{"compound": "D022 VPt3", "space_group": "I4/mmm", "lab value": "VPt3 (phase not stated): ordered moment 1 μB (for V, 1.7 K, atomically ordered)", "method": "PBE0", "spin contribution to the V magnetic moment [Bohr magnetons]": 1.78, "spin contribution to the Pt magnetic moment [Bohr magnetons]": 0.29}
{"compound": "L12 ScPt3", "space_group": "Pm-3m", "lab value": "formation enthalpy -380 kJ/mol, or -0.98 eV/atom", "method": "BEEF-vdW, with its ensemble's spread", "formation energy from the elements [eV/atom]": -1.0}
{"compound": "green phase BaYb2CuO5", "method": "r2SCAN+rVV10", "spin contribution to the Yb magnetic moment [Bohr magnetons]": 0.93, "spin contribution to the Cu magnetic moment [Bohr magnetons]": 0.60}
{"compound": "brownmillerite Ca2Fe2O5", "method": "r2SCAN+rVV10", "bulk modulus [GPa]": 141}